DFT results

| Formula | Space group | System | Functional | Result | experiment |
|---|---|---|---|---|---|
| Y₈P₃I₈ | R-3m | - | GGA-PBE | magnetization M 0.00 Bohr magnetons per atom | - |
| BaAs₂P | C2/m | - | r2SCAN+rVV10 | magnetization M 0.00 Bohr magnetons per atom | - |
| Mg₃Cd₅B₄ | P-6m2 | - | r²SCAN | G 40 GPa; E-modulus 105 GPa | - |
| LiCuPtI₆ | C2 | - | HSE | calculated electronic band gap 0.83 eV | - |
| Tl5YS4 | P2/m | - | r2SCAN+rVV10 | G 14.9 GPa; E-modulus 38.7 GPa | - |
| Rb₂CuSb | Cmcm | - | r²SCAN | calculated density 4.07 g/cm3; decomposition energy ΔEd (compound minus competing phases) 17 meV per atom; cohesive energy per atom 2.37 eV atom⁻¹ | - |
| sodium cobalt pyrophosphate (Na₂CoP₂O₇) | C2/c | - | r²SCAN | formation enthalpy -2.22 eV atom⁻¹ | - |
| Cs₂La₂CoS₅ | R3m | - | r2SCAN+rVV10 | mean atomic volume 29.2 Å³/atom | - |
| Na₂YCuSe₃ | P6₃/mmc | - | HSE | mean atomic volume 23.4 Å³/atom | - |
| Rb2AgCuF6 | Fm-3m | - | GGA-PBE | magnetization M 0.00 Bohr magnetons per atom | - |
| CsNa₂MnO₄ | I-42m | - | r2SCAN+U | calculated electronic band gap 2.25 eV | - |
| RaSiF₆ | R-3m | - | HSE | calculated electronic band gap 9.53 eV | - |
| TlAcSe₂ | Fm-3m | - | optB86b-vdW | mean atomic volume 27.4 Å³/atom | - |
| Hf₂WO₇ | P-1 | - | GGA-PBE | magnetization M 0.00 Bohr magnetons per atom | - |
| YNi₈BeSi₄ | I4/mcm | - | a learned potential, which relaxed it where DFT didn't | MLIP-relaxed volume 11.79 Å³/atom; formation energy (MLIP relaxation, no DFT) -0.617 eV atom⁻¹; ΔE_hull from MLFF-only structural relaxation 31 meV per atom | - |
| Ti₂TaC₂ | C2/m | - | r²SCAN | calculated density 8.10 g/cm3; cohesive energy per atom 7.38 eV atom⁻¹; DOS at EF 0.287 per eV per atom | - |
| LuBiCl₆ | Amm2 | - | r2SCAN+rVV10 | magnetization M 0.00 Bohr magnetons per atom | - |
| Na2PdTe | Fm-3m | no spin | r2SCAN+rVV10 | calculated density 5.35 g/cm3; cohesive energy per atom 2.71 eV atom⁻¹; DOS at EF 0.28 per eV per atom | - |
| magnesium cobalt hydride (Mg₂CoH₅) | I4mm | - | HSE | calculated electronic band gap 1.02 eV | Mg2CoH5 (P4/nmm): band gap 2.0 eV (empty Mg p-states to valence band edge, X-ray absorption and emission) |
| MgAl₂Se₄ | I-4 | - | HSEsol | calculated smallest valence-to-conduction band separation at the same k-point 3.69 eV; calculated density 3.72 g/cm3; decomposition energy ΔEd (compound minus competing phases) 11 meV per atom | - |
| Li2YScO4 | P2/c | - | HSE | calculated smallest valence-to-conduction band separation at the same k-point 5.87 eV | - |
| KNaTe | Pnma | - | GGA-PBE | mean atomic volume 34.8 Å³/atom | volume 33.78 Å³/atom (diffraction) |
| caesium sulphate (Cs₂SO₄) | C2/m | - | GGA-PBE | calculated density 3.32 g/cm3; decomposition energy ΔEd (compound minus competing phases) 13 meV per atom; cohesive energy per atom 4.27 eV atom⁻¹ | Cs2SO4 (orthorhombic, Pnma): density 4.243 g/cm³ (single crystal, 293 K) |
| O₂H₄I₃Cl | Pm | - | r2SCAN+D4 | formation enthalpy -0.61 eV atom⁻¹ | - |
| Be2MnI6 | Ibam | - | r2SCAN+U+rVV10 | mean atomic volume 36.4 Å³/atom | - |
| TaOs₃ | Pm-3m | - | GGA-PBE | calculated density 20.57 g/cm3; cohesive energy per atom 8.47 eV atom⁻¹; DOS at EF 1.07 per eV per atom | - |
| Na2PtO3 | C2/c | - | GGA-PBE | mean atomic volume 11.5 Å³/atom | Na2PtO3 (Fddd): volume 11.17 Å³/atom (diffraction) |
| R-niobia | C2/m | - | r²SCAN | calculated density 4.50 g/cm3; decomposition energy ΔEd (compound minus competing phases) 8 meV per atom; cohesive energy per atom 6.75 eV atom⁻¹ | Nb2O5 (phase not stated): density 4.47 g/cm³, cohesive energy 6.85 eV per atom (atomization enthalpy at 298 K, from measured heats, thermochemical cycle) |
| Cs₂TlScF₆ | Fm-3m | - | HSE | calculated smallest valence-to-conduction band separation at the same k-point 6.53 eV | - |
| caesium germanium iodide (CsGeI₃) | R3m | - | r2SCAN+rVV10 | average sound velocity vm 1.53 km/s; maximum speed of sound in any direction 2.60 km/s; lowest elastic wave velocity along any direction 1.25 km/s; polycrystalline specific acoustic impedance ρv_L 11.0 MRayl; Cahill's glass limit of the phonon thermal conductivity at 300 K 0.23 W/m-K | - |
| Cr₅SBr₈ | C2/m | transition: Néel | r2SCAN fit to orders | Weiss constant from a fit to ordered spin states -258 K | - |
| Ba₂MnRhO₆ | Fm-3m | - | r2SCAN+U | G 57 GPa; E-modulus 148 GPa | - |